Calculated properties

* SnGe5 (11-20) in No. 156, 4.2 Å film with H-terminated surfaces: rev-vdW-DF2 valence band maximum below the vacuum level 5.12 eV
* CaGa2 in No. 194: DFT (PBE) density of states within about 0.2 eV of the Fermi energy 0.142 states/eV per atom
* CdZnS2 in No. 156: DFT (PBE) mean atomic volume 23.2 Å^3/atom
* GaAlPSb (11-20) in No. 160, t_film = 4.1 Å: DFT (PBEsol) calculated minimum vertical band gap 1.748 eV
* SnGeSe2 in No. 26, two-dimensional crystal, 2 layers thick: rev-vdW-DF2 cleavage energy 0.54 J/m²
* Ti2O, (10-10)-oriented film, film thickness ~10 Å: PW91 vacuum work function 3.57 eV
* Ga4TeSe3 in No. 10, two-dimensional crystal, layer count 1: PBE+D3(BJ) enthalpy of formation -0.42 eV/atom
* AuCuSn2 (10-10) in No. 164, t_film = 14.7 Å: r²SCAN+rVV10+SOC (remark: doubtful) density of states within about 0.2 eV of the Fermi energy 0.371 states/eV per atom
* Ni4SiGe3 in No. 6, neutral vacant Ni site (VNi) (site 4 of 4), 32-atom host supercell: DFT (PBEsol) density of states within about 0.4 eV of the Fermi energy 0.315 states/eV per atom
* 1T-Li2MnO2 (0001), t_film = 10.5 Å: PBE+U largest local spin magnetic moment μ_spin 4.505 μ_B
* Mg3STe2 (11-20) in No. 164, t_film = 10.0 Å: r²SCAN+D3(BJ) (remark: doubtful: it includes the strain energy of another functional's geometry) E_surf 0.74 J/m²
* Zn2GeSiN4 in No. 7: DFT (PBE) me* 0.25 mₑ
* Bi2Sb2Se3Te3 in No. 12: r²SCAN+D3(BJ) mixing enthalpy with respect to C2/m Sb4Se3Te3 and C2/m Bi4Se3Te3 -2.966 meV atom⁻¹
* 1T-Nb2CS2: DFT (LDA) enthalpy of formation -1.08 eV/atom
* rhombohedral GeSe in No. 160, two-dimensional crystal, 3 layers thick: vdW-DF-C09 (remark: doubtful) electron affinity χ 5.14 eV; vs measured: GeSe (Pnma): electron affinity 4.27 eV (ionisation energy less the band gap)
* HfZrN2 in No. 123, neutral vacant Zr site (VZr), +1% biaxial strain in the (001) plane, 32-atom supercell: r²SCAN+rVV10 density of states within about 0.4 eV of the Fermi energy 0.298 states/eV per atom